{"compound": "Ba₂ClO₃Sc", "space_group": "No. 129", "method": "DFT (r2SCAN)", "remark": "without LO-TO splitting", "highest zone-center phonon frequency [cm⁻¹]": 623}
{"compound": "BC₂Mg₂", "space_group": "No. 139", "method": "HSE12", "remark": "without LO-TO splitting", "highest zone-center phonon frequency [cm⁻¹]": 1498}
{"compound": "HgTe", "space_group": "P3221", "system": "+2% biaxial strain in the (11-20) plane", "method": "DFT (r2SCAN)", "remark": "without LO-TO splitting", "highest zone-center phonon frequency [cm⁻¹]": 179, "expt.": "HgTe (zinc blende, F-43m): highest zone-centre phonon 116 cm⁻¹ (film, 1.5 K, resonant Raman scattering)"}
{"compound": "Hg2Zn4TeSSe4", "space_group": "C2", "system": "+3.6% shear strain between [100] and [010]", "method": "PET-MAD-S 1.6 (machine-learned potential)", "remark": "without LO-TO splitting", "highest zone-center phonon frequency [cm⁻¹]": 284}
{"compound": "Hf3N4", "space_group": "C2/m", "method": "DFT (PBEsol)", "remark": "without LO-TO splitting", "highest zone-center phonon frequency [cm⁻¹]": 764}
{"compound": "GaIn₃N₅Sc", "space_group": "No. 160", "system": "ε_biax = -1.5% in the (0001) plane", "method": "PET-MAD-S 1.6+D3(BJ) (machine-learned potential)", "remark": "without LO-TO splitting", "highest zone-center phonon frequency [cm⁻¹]": 700}
{"compound": "Br₅Cs₂HfI", "space_group": "No. 107", "system": "[110] axis strained uniaxially by +1%", "method": "DFT (r2SCAN)", "remark": "without LO-TO splitting", "highest zone-center phonon frequency [cm⁻¹]": 196}
{"compound": "Fe₄GeSi₃Y₂", "space_group": "No. 38", "system": "ε_biax = -2.4% in the (001) plane", "method": "PET-OMat-S (machine-learned potential)", "remark": "without LO-TO splitting", "highest zone-center phonon frequency [cm⁻¹]": 418}